DFT results

Compound; Space group; Case; observed; Theory; Remark; Result
Al2 As2 In1 P1; I-4m2, no. 119; -; -; GGA-PBEsol; -; "lattice constant a 4.061 Å; lattice constant c 17.20 Å; density 4.093 g/cm³; mean distance to the nearest neighbour 2.457 Å; shortest distance from Al to its first shell of neighbours 2.411 Å; longest distance from Al to its first shell of neighbours 2.454 Å"
Hf1 Mo1 Si1; P3m1, no. 156; -; -; GGA-PBE; -; "density of states within about 0.2 eV of the Fermi level 0.550 states/eV per atom; mean Fermi velocity 3.921 10⁵ m/s"
Al1 Ga1 P2; P3m1, no. 156; -1% (0001) biaxial strain; -; r²SCAN; -; volume 20.3 Å³/atom
C15 CaPt2; Fd-3m; -; -; GGA-PBE; -; density of states within about 0.2 eV of the Fermi level 0.702 states/eV per atom
half-Heusler LiZnP; -; -; volume 16.08 Å³/atom (diffraction); r²SCAN; -; volume 15.5 Å³/atom
3C-SiC; -; +1% biaxial strain parallel to (001), zero out-of-plane strain; unstrained SiC (zincblende, F-43m): electron mass 0.31 m_e; r²SCAN; doubtful: the result may have an error that comes from the set-up or the analysis; electron effective mass 0.30 m_e
CsCl-type MgAg; -; -; bulk modulus 66.2 GPa (beta', single crystal, 250 K, from single-crystal elastic constants); optB88-vdW; -; bulk modulus 68 GPa
C3 Ti2 Zr1; P-3m1, no. 164; -; -; GGA-PBEsol; -; resistivity at 300 K 14.9 μΩ cm
Li1 Mg1; P-6m2, no. 187; in the unit cell of LiPt; -; GGA-PBE; -; "density of states within about 0.2 eV of the Fermi level 0.430 states/eV per atom; mean Fermi velocity 7.545 10⁵ m/s"
B2 MoW; Pm-3m; -; -; rev-vdW-DF2; -; "density of states within about 0.4 eV of the Fermi level 0.541 states/eV per atom; energy of mixing from Mo and W in the Im-3m structure 0.244 meV/atom"
Ga1 In2 N3; P-3m1, no. 164; +2% (0001) biaxial strain; -; GGA-PBEsol; -; lowest optical phonon at the zone centre (negative if imaginary) 75.18 cm⁻¹
perovskite KTaO3; -; -1.2% (001) biaxial strain; unstrained KTaO3 (cubic perovskite, Pm-3m): density 7.012 g/cm³; r²SCAN; -; "density 7.114 g/cm³; mean distance to the nearest neighbour 2.144 Å; shortest distance from Ta to its first shell of neighbours 1.974 Å; longest distance from Ta to its first shell of neighbours 2.007 Å; strain normal to the (001) plane 0.448 %"